{"compound": "GaAlNP", "space_group": "Pmm2", "system": "+1% strain along [100], no Poisson relaxation", "method": "DFT-PBE", "⟨d_NN⟩ [angstrom]": 2.093, "shortest bond length from N to its first coordination sphere [angstrom]": 1.988, "maximum distance from N to its first-shell neighbors [angstrom]": 2.098}
{"compound": "NbWSi4", "space_group": "C2/m", "method": "PET-OMat-S (machine-learned potential)", "E_form [eV atom⁻¹]": -0.4}
{"compound": "WMnCo2P2", "space_group": "Pmn21", "method": "MACE-MPA-0 (machine-learned potential)", "compression modulus [GPa]": 171}
{"compound": "α-Si3N4", "space_group": "P31c", "experimental value": "optical gap 5.6 eV (powder, diffuse reflectance edge)", "method": "PBE0@PBE", "calculated band gap [eV]": 6.8}
{"compound": "HfSn3O8", "space_group": "I-42m", "system": "cell parameters taken from HfZr3O8", "method": "DFT-PBEsol", "minimum optical phonon frequency ω_min at the Γ point (imaginary modes negative) [cm⁻¹]": -125.6, "average electronic part of the relative permittivity": 5.228, "static refractive index n(0) averaged over directions": 2.287, "n_e − n_o": -0.076}
{"compound": "LaPt2B", "space_group": "P6222", "system": "under biaxial strain of +1.5% in the (0001) plane", "method": "DFT-PBE", "DOS within ~0.4 eV of E_F [states/eV per atom]": 0.345, "strain energy per atom [meV atom⁻¹]": 3.688, "direction-averaged in-plane stress σ_ip (positive for tension) [GPa]": 2.117}
{"compound": "MnNi2P", "space_group": "Fm-3m", "method": "DFT-PBEsol", "calculated band gap [eV]": 0.0}
{"compound": "Ba3ZrSn2O9", "space_group": "P4/mmm", "method": "rigid-ion Morse (force field)", "remark": "without LO-TO splitting", "highest Γ-point phonon frequency [cm⁻¹]": 863}
{"compound": "CuO", "space_group": "P42/mmc", "system": "under biaxial strain of +1.6% in the (001) plane, other dimensions fixed", "method": "DFT-r2SCAN", "⟨d_NN⟩ [angstrom]": 1.954, "shortest bond length from O to its first coordination sphere [angstrom]": 1.954, "maximum distance from O to its first-shell neighbors [angstrom]": 1.954}
{"compound": "VCr3Si4", "space_group": "R3", "system": "+2.4% biaxial strain in the (0001) plane", "method": "DFT (LDA)", "DOS within ~0.2 eV of E_F [states/eV per atom]": 0.914, "strain energy per atom [meV atom⁻¹]": 16.99, "direction-averaged in-plane stress σ_ip (positive for tension) [GPa]": 9.077}
{"compound": "beta-PbO", "space_group": "Pbcm", "system": "started as Pbcm", "experimental value": "volume 19.22 Å³/atom (diffraction)", "method": "rev-vdW-DF2", "volume [A^3/atom]": 20}
{"compound": "MnI2O7", "space_group": "Cmcm", "method": "DFT-r2SCAN", "magnetization M [μB/atom]": 0.3}